Calculated properties

| Compound | Symmetry | Case | Method | Remark | Result | measured |
|---|---|---|---|---|---|---|
| AuSn4 | Ccce | (110) surface, 8.5 Å film | DFT-LDA | - | workfunction 4.35 eV | - |
| 2H-barium cobaltite | No. 194 | - | optB88-vdW | - | DOS near E$_F$ (about ±0.4 eV) 0.458 states/eV per atom; spin polarization around the Fermi energy -69.64 %; largest local magnetic moment (spin contribution) 0.778 μB | ordered moment = 0.53 μB (hexagonal, chains of face-sharing CoO6 octahedra, for Co, neutron powder diffraction) |
| ZrTiSn2S8 | P2 | - | GLLB-SC | doubtful | electron effective mass m* 0.66 m_e | - |
| orthorhombic WVGe$_4$ | No. 22 | - | r2SCAN meta-GGA | - | magnetic moment per atom 0.17 μB/atom | - |
| rutile-type rhodium dioxide | - | (001) surface plane, 7.7 Å slab | PBE+rVV10L | - | workfunction 5.44 eV | - |
| Zr | Cmcm | - | EAM (force field) | - | mean atomic volume 23.2 Å^3/atom | Zr (Im-3m): volume = 23.72 Å³/atom (diffraction) |
| trigonal Li$_4$S$_3$O | No. 156 | - | DFT (PBE) | - | enthalpy of formation -1.02 eV per atom | - |
| Al (aluminum) | - | (111) surface plane, 9.3 Å slab | DFT (PBEsol) | - | surface formation energy 1.00 J m-2 | Al (Fm-3m): mean surface energy = 1.14 J/m² (at 23-32% of melting temperature, possibly oxidized surface, void annealing) |
| trigonal GaAlP$_2$ | No. 156 | (11$\bar{2}$0) surface plane, 9.6 Å slab | DFT (PBE) | - | electron affinity χ 4.03 eV | - |
| tetragonal Tl$_2$CdSnTe$_4$ | No. 121 | (100) surface plane, 4.3 Å slab | SevenNet-0 (machine-learned potential) | - | surface formation energy 0.08 J m-2 | - |
| rhombohedral Zr$_3$CN | No. 148 | neutral C-on-N antisite (C$_{N}$), cell size N$_{atoms}$ = 30 | DFT (PBE) | - | DOS near E$_F$ (about ±0.4 eV) 0.620 states/eV per atom | - |
| rhombohedral CaZrNP | No. 160 | (11$\bar{2}$0) surface plane, 7.1 Å slab | DFT (PBE) | - | calculated direct band gap 1.038 eV | - |